First-principles data

WC predicts that CuAu-I-type MnPd (remark: not the ground state) has a magnetization M of 2.20 μ_B/atom.
PBE+U predicts that Gd3YO6 in R-3, No. 148 has a magnetization M of 0.00 μ_B/atom.
DFT-LDA gives CoTi in Pm-3m, No. 221 (constrained to the CoGa lattice) a magnetization M of 0.00 μ_B/atom.
HSEsol gives Mn2ZnS3 in Immm, No. 71 (uniaxially strained by +4.5% along [001]) (remark: not the ground state) a magnetization M of 1.67 μ_B/atom.
PBE+D3(BJ) gives TiReS2Se2 in P-6m2 a magnetization M of 0.13 μ_B/atom.
r2SCAN meta-GGA gives a 2D slab of FeTe a magnetization M of 1.25 μ_B/atom.
GGA-PBE predicts that Ti2VMoS8 in P3m1, No. 156 has a magnetization M of 0.07 μ_B/atom.
BLYP gives MnZnSe2 in P3m1, No. 156 (-1.6% isotropic strain within the (11-20) plane) a magnetization M of 1.25 μ_B/atom.
GGA-PBEsol gives SrY2CoO5 in Immm (spins ferromagnetic) a magnetization M of 0.24 μ_B/atom.
GGA-PBEsol predicts that RePdAgIn in F-43m, No. 216 (P = 4 GPa) has a magnetization M of 0.51 μ_B/atom.
GGA-PBEsol predicts that CuCrS2 in R3m, No. 160 (-1% isotropic strain within the (0001) plane) has a magnetization M of 0.75 μ_B/atom.
TPSS predicts that FeCoPtNi in Pmmm, No. 47 has a magnetization M of 1.42 μ_B/atom. In the lab, Fe0.25Co0.25Ni0.25Pt0.25 (alloy, Fm-3m) shows a saturation moment per atom of 1.456 μB (50 K, isothermal magnetization curve).